Task: estimate the CAM-B3LYP result for tetragonal CaTiO3 in I4/mcm (+0.75% uniaxial strain along [110]).
Answer: calculated smallest direct gap 6.868 eV
Measurements on unstrained CaTiO3 (orthorhombic perovskite, Pnma) find a smallest direct gap of 3.5 eV (Gamma-Gamma, approximate).

Q: What does PET-OMat-S (machine-learned potential) give for LaNiRuAl2 in P4/nmm?
A: The energy of formation is -0.52 eV per atom.

Task: estimate the PBEsol+SOC result for Mn2Ta2CSi2 in I4/mmm.
Answer: density of states within about 0.2 eV of the Fermi level 0.697 states/eV per atom, largest spin moment on one atom 0.622 μB and largest orbital moment on one atom, in size 0.003 μB

Q: What does vdW-DF give for HfSnS2Se2 in Cm?
A: The calculated band gap is 0.00 eV.

Q: What does SevenNet-l3i5 (machine-learned potential) give for CsAcTe2 in P6_3/mmc?
A: The energy of formation is -1.51 eV per atom.

Task: estimate the r²SCAN result for ordered Mg0.5Cd0.5Te in P1 (Cm order with 58% unlike pairs).
Answer: volume 34.5 Å³ per atom

Task: estimate the r²SCAN result for wurtz-stannite MgCu2SiS4 (+0.75% biaxial strain in the (100) plane).
Answer: volume 18.7 Å³ per atom
Experiment gives unstrained MgCu2SiS4 (Pmn21) a volume of 18.83 Å³/atom (293 K, diffraction).

Q: What does LDA give for WReS2Se2 in P-6m2?
A: The energy of formation is -0.53 eV per atom.

Task: estimate the r²SCAN result for Sc4O3 in I4/mmm.
Answer: energy of formation -2.71 eV per atom

Task: estimate the r2SCAN+D3(BJ) result for In2Ga2N3As in Pm.
Answer: calculated band gap 0.00 eV

Q: What does PBEsol give for TaNb2TiCo8 in P3m1?
A: The bulk modulus is 246 GPa.

Task: estimate the r2SCAN+D3(BJ) result for C6H10N2O4 in Ibam (at 4 GPa).
Answer: volume 7.0 Å³ per atom
Experiment gives C6H10N2O4 (Ibam) at ambient pressure a volume of 8.17 Å³/atom (293 K, diffraction).

Task: estimate the HSE06 result for P2O2Se in I4/mmm.
Answer: density of states within about 0.2 eV of the Fermi level 0.057 states/eV per atom

Task: estimate the PBEsol result for FeCo4Mn8 in C2/m (at 8 GPa) (remark: doubtful).
Answer: lattice constant a 7.622 Å, lattice constant b 3.419 Å, lattice constant c 9.969 Å, density 9.369 g/cm³, mean distance to the nearest neighbour 2.401 Å and mean distance from the Mn site to its 12 nearest neighbours 2.416 Å

Task: estimate the optB88-vdW result for NaCl-type HgSe (started as rocksalt).
Answer: energy of formation -0.07 eV per atom
Experiment gives HgSe (sphalerite, F-43m) a formation enthalpy of -0.304 eV/atom.

Task: estimate the r²SCAN result for HfZrSiO6 in P3m1 (on the lattice of HfZrTiO6).
Answer: mean electron mass 1.62 electron masses